Simulation summary

- InAl$_5$P$_6$ (#8), on the lattice of GaAl5P6: PBE+D3(BJ) (remark: doubtful) CBM effective mass 0.33 m0
- TaNb$_2$CN$_2$ (#156), +0.5% biaxial strain in the (0001) plane: DFT (PBE) DOS near E$_F$ (about ±0.2 eV) 0.401 states/eV per atom
- CdZn$_3$O$_4$ (#160), on the lattice of MgZn3O4: r2SCAN0 calculated lowest direct bandgap 2.624 eV [measured: CdZn3O4 (alloy, P63mc): band gap 2.46 eV (film, near-band-edge luminescence)]
- Ge$_3$Sn (#186): DFT (PBE) (remark: doubtful) DOS near E$_F$ (about ±0.2 eV) 0.051 states/eV per atom
- MoReS4, sheet, +1.6% biaxial strain in its plane: r2SCAN meta-GGA WF 4.4 eV
- Co$_3$Pd (#12): WC calculated electronic band gap 0.0 eV
- Pb$_2$SeTe (#123), +1.5% uniaxial strain along [110], other dimensions held: GFN1-xTB (tight binding) strain energy 5.693 meV per atom, σ (uniaxial, tension positive) 4.156 GPa
- Zr5S9Se (P3m1): HSE06@PBE calculated lowest direct bandgap 2.066 eV
- stannite copper manganese tin sulfide (#121), +0.75% biaxial strain in the (001) plane: DFT (PBEsol) lattice parameter a 5.456 Å, cell length c 10.57 Å, theoretical density 4.528 g/cc, mean NN distance 2.309 Å, minimum first-shell distance around Sn 2.461 Å, maximum distance from Sn to its first-shell neighbors 2.461 Å [measured: unstrained Cu2MnSnS4 (tetragonal, I-42m): a = 5.52 Å, density 4.38 g/cm³]
- Rb2FeAs2O7 (Cc): PBE+U maximum spin magnetic moment on a single atom 3.730 μ_B
- CuZn3Sn2 (Pmm2), +1% biaxial strain in the (100) plane: DFT (PBEsol) maximum distance from Cu to its first-shell neighbors 2.886 Å, ε$_{zz}$ (z normal to the (100) plane) -0.568 %
- MgZnPI, nanosheet, +1% uniaxial strain in its plane, at right angles to a shortest lattice vector: DFT-LDA softest optical mode frequency at q = 0 (negative if unstable) 28.07 1/cm
- SnGeS$_4$ (#164): rVV10 (remark: doubtful) hole conductivity effective mass (directional harmonic mean) 0.782 m0
- GeBi$_3$SbS$_7$ (#156): rev-vdW-DF2 formation energy from the elements -0.4 eV atom⁻¹
- Ta$_2$NbN$_3$ (#174), +1% biaxial strain in the (10-10) plane: DFT (PBEsol) strain energy 4.174 meV per atom, average in-plane normal stress (+ tensile, − compressive) 6.098 GPa
- Si3C (R3m), at 5 GPa: DFT (PBE) DOS near E$_F$ (about ±0.2 eV) 0.226 states/eV per atom, Fermi velocity averaged over the Fermi surface 8.306 10⁵ m/s
- 4H-barium ruthenium trioxide (#194): DFT-LDA (remark: doubtful: it includes the strain energy of another functional's geometry) formation energy from the elements -2.2 eV atom⁻¹
- MnPd$_2$Ni (#25): DFT-LDA DOS near E$_F$ (about ±0.2 eV) 1.351 states/eV per atom, Fermi velocity averaged over the Fermi surface 2.184 10⁵ m/s, spin polarization around the Fermi energy 25.53 %, maximum spin magnetic moment on a single atom 3.247 μ_B
- MgScSe2I (I-4m2): PET-OMAD-S+D3(BJ) (machine-learned potential) softest optical mode frequency at q = 0 (negative if unstable) 28.60 1/cm
- MgGeNAs (P3m1): DFT (PBEsol) Debye temperature from elastic wave velocities 357.1 K
- KLaTi$_2$O$_6$ (#38), +2.4% shear strain between [001] and [100]: DFT (PBEsol) (remark: doubtful) hole conductivity effective mass (directional harmonic mean) 1.264 m0
- Zn$_2$CdGa$_2$GeO$_8$ (#8), -1% uniaxial strain along [010]: DFT (PBE) strain energy 0.599 meV per atom, σ (uniaxial, tension positive) -1.455 GPa
- tiemannite (mercury(II) selenide), +4.5% biaxial strain in the (001) plane, other dimensions held: MACE-MPA-0 (machine-learned potential) softest optical mode frequency at q = 0 (negative if unstable) 79.03 1/cm
- Ca$_4$PBiO (#107), +1% biaxial strain in the (100) plane, other dimensions held: optB88-vdW calculated electronic band gap 1.1 eV
- Bi2O2Se (I4/mmm), +1.6% biaxial strain in the (001) plane, other dimensions held: MACE-MPA-0 (machine-learned potential) strain energy 6.779 meV per atom, average in-plane normal stress (+ tensile, − compressive) 3.456 GPa
- HfSSe, sheet: DFT (PBEsol) electron affinity (EA) 5.1 eV
- HfMo$_2$ (#227): WC DOS near E$_F$ (about ±0.2 eV) 0.525 states/eV per atom
- WRe$_2$O$_9$ (#123): DFT (PBE) DOS near E$_F$ (about ±0.4 eV) 0.158 states/eV per atom
- PrFe2Ge2 (I4/mmm), +2.25% shear strain between [100] and [001]: DFT (PBEsol) calculated electronic band gap 0.0 eV
- Mg$_3$ZnO$_4$ (#221), -1.6% biaxial strain in the (001) plane: DFT (PBE) strain energy 4.868 meV per atom, average in-plane normal stress (+ tensile, − compressive) -4.973 GPa
- Yb$_2$RbTlS$_2$Se$_2$ (#160), -3.6% biaxial strain in the (0001) plane: PET-OMat-S (machine-learned potential) cell volume per atom 26 Å3/atom
- SrBaHf2O6 (P4/mmm): DFT (PBE) cell volume per atom 14 Å3/atom